Calculated properties

monoclinic ZrGe2Si3N8 (C2) by DFT (PBEsol) (remark: doubtful) -> harmonic mean of the directional hole effective masses 1.772 m_e
BaWO3 (Pm-3m) by DFT-LDA (remark: doubtful: it includes the strain energy of another functional's geometry) -> formation energy -2.77 eV/atom
β-quartz SiO2 by DFT (PBEsol) -> atomic volume 13.8 A^3/atom; vs observed: volume 13.23 Å³/atom (diffraction)
trigonal B2CS (P3m1) by HSE06@PBE -> calculated bandgap energy 2.38 eV
monoclinic ordered Al0.25Ga0.75N (Pm) by HSE06@PBE -> calculated bandgap energy 3.46 eV; vs observed: Al0.25Ga0.75N (alloy, P63mc): band gap 3.95 eV (film, 106 nm, 300 K, spectroscopic ellipsometry)
rhombohedral BiTe (R-3m) by PBE+D3(BJ) -> formation energy -0.10 eV/atom; vs observed: BiTe (P-3m1): formation enthalpy -34 kJ/mol (298 K, EMF of concentration cells)
CoRu2Cu (P-6m2) by PET-OMat-S (machine-learned potential) -> lowest zone-center optical phonon frequency (negative if imaginary) 93.46 1/cm
IrHf2NbO8 (Cmm2) by MACE-MPA-0 (machine-learned potential) -> bulk modulus B0 214 GPa
orthorhombic TiSi2O6 (C222) by SevenNet-l3i5 (machine-learned potential) -> formation energy -2.86 eV/atom
trigonal LiCaAlF6 (P312) by PET-MAD-S 1.6 (machine-learned potential) -> atomic volume 11.6 A^3/atom; vs observed: LiCaAlF6 (P-31c): volume 11.57 Å³/atom (diffraction)
rhombohedral Fe2Co4PbSi (R-3m) by r²SCAN+rVV10 -> calculated bandgap energy 0.00 eV
Sb2S3, sheet by DFT (r2SCAN) -> IP 5.43 eV
α-CsPbI3 by PET-OMat-S (machine-learned potential) -> formation energy -1.14 eV/atom; vs observed: CsPbI3 (Pnma): formation enthalpy -538.9 kJ/mol (solution calorimetry in DMSO)
rhombohedral HAsTe3 (R-3) by PBE+D3(BJ) -> ρ 6.704 g/cc, avg. NN distance rNN 2.385 Å, lattice parameter along the a axis 7.145 Å, unit-cell parameter c 15.42 Å, Te-site bond distance averaged over the first neighbor shell 2.260 Å
ScAlN2 (P4/mmm) by DFT (PBEsol) -> atomic volume 9.9 A^3/atom
tetragonal GaZrTaO6 (P42nm), at 7.5 GPa by HSE06@PBE -> calculated lowest direct bandgap 4.372 eV
1T-SnSe2 (P-3m1), -2% biaxial strain in the (0001) plane by MACE-MPA-0+D3(BJ) (machine-learned potential) -> lowest zone-center optical phonon frequency (negative if imaginary) 119.0 1/cm
trigonal CoPtNi (P3m1) by DFT (PBEsol) -> atomic volume 12.3 A^3/atom
monoclinic CoPtNi6Si8 (Pm), at 10 GPa by DFT (PBEsol) -> electronic DOS in a window of about ±0.4 eV centered on the Fermi energy 0.260 states/eV per atom
rock-salt SiC by WC -> electronic DOS in a window of about ±0.2 eV centered on the Fermi energy 0.142 states/eV per atom
cubic Ca2SnZrO6 (Fm-3m) by PET-MAD-S 1.6+D3(BJ) (machine-learned potential) -> atomic volume 13.3 A^3/atom
ε-Ag3Sn (Pmmn), +2.4% biaxial strain in the (001) plane, other dimensions held by DFT (PBEsol) -> avg. NN distance rNN 2.942 Å, d_min(Sn–first shell) 2.963 Å, longest Sn bond length in the first coordination shell 3.031 Å
Si2GeP4 (P21/m) by PET-OMAD-S (machine-learned potential) -> formation energy 0.12 eV/atom
YCd4SbO4 (P4/mmm) by DFT (PBE) -> atomic volume 18.5 A^3/atom